| Crystal | Space group | Case | measured | Method | Remark | Result |
|---|---|---|---|---|---|---|
| tetragonal ordered Sn0.25Ge0.125Si0.625 | No. 111 | - | - | DFT-r2SCAN | - | cell length a 5.735 Å; unit-cell parameter c 5.781 Å; ρ_calc 3.935 g/cm3; avg. NN distance r_NN 2.445 Å |
| trigonal tellurium | No. 152 | - | a = 4.456, c = 5.927 Å (hexagonal A8, 293 K), density = 6.2 g/cm³ (A8, 293 K) | PBE+D3(BJ) | - | cell length a 4.297 Å; unit-cell parameter c 5.958 Å; ρ_calc 6.670 g/cm3; avg. NN distance r_NN 2.936 Å; shortest bond length from Te to its first coordination sphere 2.936 Å; longest Te–neighbour distance in the first coordination sphere 2.936 Å |
| cubic caesium lead bromide | - | - | a = 5.874 Å (perovskite, high-temperature form); CsPbBr3 (orthorhombic, Pnma): density = 4.87 g/cm³ (300 K) | DFT-PBE | - | cell length a 6.007 Å; ρ_calc 4.441 g/cm3; avg. NN distance r_NN 3.253 Å; shortest bond length from Br to its first coordination sphere 3.004 Å; longest Br–neighbour distance in the first coordination sphere 3.004 Å |
| rhombohedral Ag3AsSe3 | No. 161 | -1% biaxial strain in the (0001) plane | unstrained Ag3AsSe3 (R3c): a = 11.299, c = 8.759 Å (diffraction) | DFT-PBE | - | cell length a 11.31 Å; unit-cell parameter c 9.503 Å; ρ_calc 6.018 g/cm3; avg. NN distance r_NN 2.501 Å; shortest bond length from Ag to its first coordination sphere 2.559 Å; longest Ag–neighbour distance in the first coordination sphere 2.864 Å |
| ilmenite-type MnSnO3 | - | at 5 GPa | MnSnO3 (R-3) at ambient pressure: a = 5.359, c = 14.505 Å (diffraction) | DFT-PBEsol | - | cell length a 5.322 Å; unit-cell parameter c 14.15 Å; ρ_calc 6.361 g/cm3; avg. NN distance r_NN 2.045 Å; shortest bond length from Mn to its first coordination sphere 2.067 Å; longest Mn–neighbour distance in the first coordination sphere 2.273 Å |
| monoclinic Pd2TaHfSi4 | No. 6 | -1% biaxial strain in the (100) plane | - | DFT-r2SCAN | - | cell length a 4.909 Å; unit cell dimension b 3.565 Å; unit-cell parameter c 7.170 Å; ρ_calc 9.063 g/cm3; avg. NN distance r_NN 2.514 Å; shortest bond length from Pd to its first coordination sphere 2.500 Å |
| trigonal titanium(IV) oxide | No. 154 | +0.8% biaxial strain in the (0001) plane | unstrained TiO2 (phase not stated): density = 4.2 g/cm³ (300 K) | DFT-PBE | - | cell length a 5.795 Å; unit-cell parameter c 6.250 Å; ρ_calc 2.188 g/cm3; avg. NN distance r_NN 1.821 Å; shortest bond length from Ti to its first coordination sphere 1.821 Å; longest Ti–neighbour distance in the first coordination sphere 1.822 Å |
| monoclinic Co3CaGe4O12 | No. 5 | - | - | PBE+U | - | cell length a 10.10 Å; unit cell dimension b 9.144 Å; unit-cell parameter c 5.403 Å; β (conventional cell) 104.3 deg |
| stannite SnHgCu2Se4 | No. 121 | +4.5% uniaxial strain along [001] | unstrained SnHgCu2Se4 (I-42m): a = 5.829 Å (powder X-ray diffraction); unstrained SnHgCu2Se4 (tetragonal, I-42m): density = 6.514 g/cm³ (calculated from X-ray lattice parameters) | DFT-r2SCAN | - | cell length a 5.766 Å; unit-cell parameter c 12.00 Å; ρ_calc 6.344 g/cm3; avg. NN distance r_NN 2.481 Å; shortest bond length from Hg to its first coordination sphere 2.692 Å; longest Hg–neighbour distance in the first coordination sphere 2.692 Å |
| monoclinic ZrHf2C3 | No. 10 | - | - | DFT-r2SCAN | - | cell length a 5.708 Å; unit cell dimension b 3.295 Å; unit-cell parameter c 8.072 Å; ρ_calc 10.59 g/cm3; avg. NN distance r_NN 2.325 Å; β (conventional cell) 90.02 deg |
| LaYAl2O6 | I-42m | at 16 GPa | - | DFT-PBEsol | - | cell length a 5.139 Å; unit-cell parameter c 7.419 Å; ρ_calc 6.403 g/cm3; avg. NN distance r_NN 1.956 Å; shortest bond length from Y to its first coordination sphere 2.285 Å; longest Y–neighbour distance in the first coordination sphere 2.285 Å |
| trigonal AlIn5Li6 | No. 156 | at 10 GPa | - | DFT-PBE | - | cell length a 4.534 Å; unit-cell parameter c 11.03 Å; ρ_calc 5.436 g/cm3; avg. NN distance r_NN 2.713 Å; shortest bond length from In to its first coordination sphere 2.670 Å; longest In–neighbour distance in the first coordination sphere 3.285 Å |
| tetragonal VBiPb2O6 | No. 123 | at 3 GPa | - | DFT-PBEsol | not the ground state | cell length a 4.124 Å; unit-cell parameter c 8.057 Å; ρ_calc 9.336 g/cm3; avg. NN distance r_NN 2.105 Å; shortest bond length from V to its first coordination sphere 1.789 Å; longest V–neighbour distance in the first coordination sphere 1.789 Å |
| orthorhombic Nb2Pd3S8 | No. 55 | -2.25% biaxial strain in the (001) plane | - | DFT-PBE | - | cell length a 10.55 Å; unit cell dimension b 14.57 Å; unit-cell parameter c 3.495 Å; ρ_calc 4.707 g/cm3; avg. NN distance r_NN 2.369 Å; shortest bond length from Pd to its first coordination sphere 2.332 Å |
| Y2GeSiO7 | Cm | -1% uniaxial strain along [001] | - | DFT-PBE | - | cell length a 6.998 Å; unit cell dimension b 9.190 Å; unit-cell parameter c 4.845 Å; ρ_calc 4.258 g/cm3; avg. NN distance r_NN 1.794 Å; shortest bond length from Si to its first coordination sphere 1.644 Å |
| trigonal Nb2SrBa3O9 | No. 164 | -1% uniaxial strain along [0001] | - | DFT-PBEsol | - | cell length a 5.930 Å; unit-cell parameter c 7.583 Å; ρ_calc 5.964 g/cm3; avg. NN distance r_NN 2.164 Å; shortest bond length from Sr to its first coordination sphere 2.371 Å; longest Sr–neighbour distance in the first coordination sphere 2.371 Å |
| orthorhombic Cu2Au8Ni5 | No. 71 | - | - | DFT-PBE | - | cell length a 2.841 Å; unit cell dimension b 10.91 Å; unit-cell parameter c 14.29 Å |
| TbAg2Ga | Fm-3m | - | - | DFT-PBEsol | - | cell length a 6.740 Å; ρ_calc 9.641 g/cm3; avg. NN distance r_NN 2.918 Å |
| rhombohedral SnSi5C6 | No. 146 | +0.8% biaxial strain in the (0001) plane | - | DFT-PBEsol | - | cell length a 5.510 Å; unit-cell parameter c 15.50 Å; ρ_calc 4.049 g/cm3; avg. NN distance r_NN 1.915 Å; shortest bond length from Sn to its first coordination sphere 2.114 Å; longest Sn–neighbour distance in the first coordination sphere 2.128 Å |
| chromium ditelluride | - | freestanding sheet | - | DFT-PBEsol | - | cell length a 3.678 Å; unit cell dimension b 5.907 Å; avg. NN distance r_NN 2.658 Å; thickness excluding van der Waals radii 3.430 Å |
| monoclinic Ni2BaGeAs | No. 12 | +1% uniaxial strain along [010] | - | DFT-PBEsol | - | cell length a 11.95 Å; unit cell dimension b 4.189 Å; unit-cell parameter c 8.485 Å; ρ_calc 6.801 g/cm3; avg. NN distance r_NN 2.510 Å; shortest bond length from Ba to its first coordination sphere 3.259 Å |
| In2GaAlO6 | R3 | - | - | DFT-PBEsol | - | cell length a 5.209 Å; unit-cell parameter c 13.59 Å; ρ_calc 6.588 g/cm3; avg. NN distance r_NN 1.958 Å; shortest bond length from O to its first coordination sphere 1.893 Å; longest O–neighbour distance in the first coordination sphere 2.272 Å |
| monoclinic TiZr2HfSi4 | No. 6 | +3% biaxial strain in the (001) plane | - | DFT-PBE | - | cell length a 5.395 Å; unit cell dimension b 3.874 Å; unit-cell parameter c 6.719 Å; ρ_calc 6.162 g/cm3; avg. NN distance r_NN 2.616 Å; shortest bond length from Ti to its first coordination sphere 2.655 Å |
| Sc4InN5 | I4/m | -1% biaxial strain in the (001) plane | - | DFT-r2SCAN | - | cell length a 7.116 Å; unit-cell parameter c 4.566 Å; ρ_calc 5.239 g/cm3; avg. NN distance r_NN 2.200 Å; shortest bond length from N to its first coordination sphere 2.184 Å; longest N–neighbour distance in the first coordination sphere 2.318 Å |
| rhombohedral Zr4C3N | No. 166 | - | - | DFT-PBE | - | cell length a 3.316 Å; unit-cell parameter c 32.42 Å; ρ_calc 6.695 g/cm3; avg. NN distance r_NN 2.319 Å; shortest bond length from Zr to its first coordination sphere 2.295 Å; longest Zr–neighbour distance in the first coordination sphere 2.383 Å |
| monoclinic SnSi5C2Ge4 | No. 6 | -0.5% biaxial strain in the (001) plane | - | DFT-PBEsol | - | cell length a 7.367 Å; unit cell dimension b 3.040 Å; unit-cell parameter c 9.423 Å; ρ_calc 4.527 g/cm3; avg. NN distance r_NN 2.155 Å; shortest bond length from Si to its first coordination sphere 1.855 Å |
| hexagonal Ni7Gd2DyC2 | No. 194 | - | - | PBE+U | - | cell length a 5.141 Å; unit-cell parameter c 13.97 Å |
| Cd3PSb | Cmme | - | - | DFT-PBE | - | cell length a 8.225 Å; unit cell dimension b 9.884 Å; unit-cell parameter c 6.786 Å; ρ_calc 5.900 g/cm3; avg. NN distance r_NN 2.742 Å |
| orthorhombic NiCoTi2Si2 | No. 38 | -3% biaxial strain in the (010) plane | - | DFT-PBEsol | - | cell length a 7.100 Å; unit cell dimension b 10.67 Å; unit-cell parameter c 5.815 Å; ρ_calc 6.094 g/cm3; avg. NN distance r_NN 2.347 Å; shortest bond length from Co to its first coordination sphere 2.267 Å |
| tetragonal CuCo2 | No. 140 | - | - | DFT-PBE | - | cell length a 5.601 Å; unit-cell parameter c 4.554 Å; ρ_calc 8.435 g/cm3; avg. NN distance r_NN 2.254 Å |
| trigonal Al6Pt3Co | No. 156 | +1.6% biaxial strain in the (0001) plane | - | DFT-PBEsol | - | cell length a 4.206 Å; unit-cell parameter c 10.16 Å; ρ_calc 8.601 g/cm3; avg. NN distance r_NN 2.479 Å; shortest bond length from Co to its first coordination sphere 2.389 Å; longest Co–neighbour distance in the first coordination sphere 2.869 Å |
| cubic ScNa3I6 | No. 225 | - | - | DFT-PBE | - | cell length a 11.94 Å; ρ_calc 3.420 g/cm3; avg. NN distance r_NN 3.166 Å; shortest bond length from Na to its first coordination sphere 3.092 Å; longest Na–neighbour distance in the first coordination sphere 4.221 Å |